C12H30I4N2 (C2/m); SevenNet-0+D3(BJ) (machine-learned potential); V/N: 11.1 A^3/atom [experiment: volume = 11.72 Å³/atom (295 K, diffraction)]
Cu3SbS4 (P-43m, cubic), P-42m order; PBEsol (remark: doubtful: a label or description may not fit the structure that was computed); V/N: 19.1 A^3/atom [experiment: Cu3SbS4 (I-42m): volume = 19.49 Å³/atom (diffraction)]
Ni2Ge (P4/nmm), -1% biaxial strain in the (001) plane; MACE-MPA-0 (machine-learned potential); V/N: 12.3 A^3/atom
Li4OBr2 (I4/mmm, tetragonal), +1% biaxial strain in the (110) plane; PBEsol; V/N: 14.9 A^3/atom
ordered Sn2PbSe1.5Te1.5 (P2/m, monoclinic), at 2 GPa; LDA; V/N: 27.5 A^3/atom
V2SnS4Se2 (P3m1, trigonal); r2SCAN+rVV10 (remark: doubtful); V/N: 20.3 A^3/atom
Zr6CuSn (Pm-3, cubic); PBEsol; V/N: 20.3 A^3/atom
CrHfF6 (I4/mmm, tetragonal), spins alternating (101) planes; r2SCAN; V/N: 17.1 A^3/atom
CoNi (Pmma, orthorhombic), at 20 GPa; EAM (force field); V/N: 10.0 A^3/atom
1T-HfSe2, +3% uniaxial strain along [1-100]; rev-vdW-DF2; V/N: 25.3 A^3/atom
ordered Hf0.5Zr0.5O2 (Cmmm, orthorhombic); LDA; V/N: 12.3 A^3/atom
antiperovskite Sr3SnO (Pm-3m); SOGGA11-X; V/N: 27.4 A^3/atom
Ni5GeSi (P4/mmm, tetragonal); PBEsol; V/N: 11.4 A^3/atom
NaIn2GaI4 (P2/m, monoclinic); PET-OMat-S (machine-learned potential); V/N: 39.8 A^3/atom
ordered TiSe0.75S0.25 (C2, monoclinic); PBEsol; V/N: 15.9 A^3/atom
Cu2ZnGeTe4 (Ama2), +1.5% uniaxial strain along [010]; r2SCAN; V/N: 27.4 A^3/atom
Ta2W9Mo (P-3m1), -1.6% biaxial strain in the (11-20) plane; r2SCAN; V/N: 15.9 A^3/atom
Sr4Te3 (R-3m, rhombohedral), -2.4% uniaxial strain along [1-100]; r2SCAN; V/N: 41.0 A^3/atom
Cu2CdSnS2Se2 (P1, triclinic); PBEsol; V/N: 22.4 A^3/atom
Cu2SiTe3 (Imm2), at 2 GPa; PET-OMat-S (machine-learned potential); V/N: 25.7 A^3/atom
Zn7STe6 (I-4m2, tetragonal); r2SCAN; V/N: 27.1 A^3/atom
Cs2TlCl5 (I4mm, tetragonal), -1.5% uniaxial strain along [110]; LAK; V/N: 36.1 A^3/atom [experiment: unstrained Cs2TlCl5 (Pnma): volume = 32.49 Å³/atom (diffraction)]
Hf3Au (P4/mmm, tetragonal); PET-OMAD-S (machine-learned potential); V/N: 20.2 A^3/atom
CrNi7 (P4/mmm, tetragonal); PET-OMat-S (machine-learned potential); V/N: 10.8 A^3/atom
ordered Sn0.5Si0.5C3 (Amm2, orthorhombic), -2% uniaxial strain along [010]; rev-vdW-DF2; V/N: 15.6 A^3/atom
CoCuSb3 (P63mc, hexagonal); r2SCAN; V/N: 20.2 A^3/atom
ZnSb4Te7 (P-3m1, trigonal); r2SCAN+rVV10; V/N: 31.2 A^3/atom
BaSrAgAs (F-43m, cubic); HSE06; V/N: 30.6 A^3/atom
Ti3Sn (Cmcm, orthorhombic), at 8 GPa; OFR2; V/N: 16.6 A^3/atom
LaBaO2Br (I4mm, tetragonal); SevenNet-l3i5+D3(BJ) (machine-learned potential); V/N: 24.2 A^3/atom
Hf2GaC (R3m, rhombohedral); HSE06; V/N: 16.4 A^3/atom
Ga3Al2SbN3As3 (P31m); r2SCAN; V/N: 17.4 A^3/atom